Fe2TiO4 (Fd-3m): calculated and measured properties

Volume
- lab: 11.14 Å³/atom (diffraction)
- calculated, PET-OMat-S (machine-learned potential): 11.48 Å³/atom
- calculated, r2SCAN meta-GGA: 10.78 Å³/atom
- calculated, GGA-PBE: 11.06 Å³/atom
- calculated, HSE06 hybrid DFT: 11.02 Å³/atom
- calculated, GGA-PBEsol: 10.59 Å³/atom
- calculated, DFT-LDA: 10.24 Å³/atom
- calculated, MACE-MPA-0 (machine-learned potential): 11.76 Å³/atom

Density
- lab: 4.776 g/cm³ (ulvospinel)
- lab: 4.8 g/cm³ (ulvöspinel)
- lab: 4.777 g/cm³ (ulvöspinel, inverse spinel, 298 K, X-ray density)
- calculated, GGA-PBE: 4.795 g/cm³
- calculated, GGA-PBEsol: 5.008 g/cm³
- calculated, r2SCAN meta-GGA: 4.917 g/cm³
- calculated, HSE06 hybrid DFT: 4.81 g/cm³

Net moment
- lab: 0.029 μB (saturation moment per atom, ulvöspinel, in a saturating field, approximate; weak net moment of a nominal antiferromagnet)
- lab: 0.0514 μB (saturation moment per atom, spinel)
- calculated, WC: 1.143 μB/atom
- calculated, optB88-vdW: 1.143 μB/atom
- calculated, r2SCAN meta-GGA: 1.143 μB/atom
- calculated, HSE06 hybrid DFT: 0 μB/atom
- calculated, GGA-PBEsol: 1.143 μB/atom
- calculated, DFT-LDA: 1.143 μB/atom
- calculated, GGA-PBE: 1.143 μB/atom
- calculated, r²SCAN+rVV10: 1.143 μB/atom

Bulk modulus
- lab: 144 GPa (spinel (low-pressure phase), powder, 300 K, equation-of-state fit to XRD volumes)
- lab: 147 GPa (spinel)
- lab: 121 GPa (spinel)
- calculated, GGA-PBEsol: 192.2 GPa
- calculated, PET-OMat-S (machine-learned potential): 153.4 GPa

Transverse speed of sound
- lab: 2.33 km/s (spinel, polycrystal)
- calculated, GGA-PBEsol: 3.227 km/s
- calculated, PET-OMat-S (machine-learned potential): 2.811 km/s

Formation energy
- lab: -1501.2 kJ/mol, or -2.2227 eV/atom (formation enthalpy, spinel, 298 K)
- calculated, GGA-PBE: -1.808 eV/atom
- calculated, DFT-LDA: -2.087 eV/atom
- calculated, HSE06 hybrid DFT: -2.276 eV/atom
- calculated, GGA-PBEsol: -1.896 eV/atom
- calculated, r2SCAN meta-GGA: -2.194 eV/atom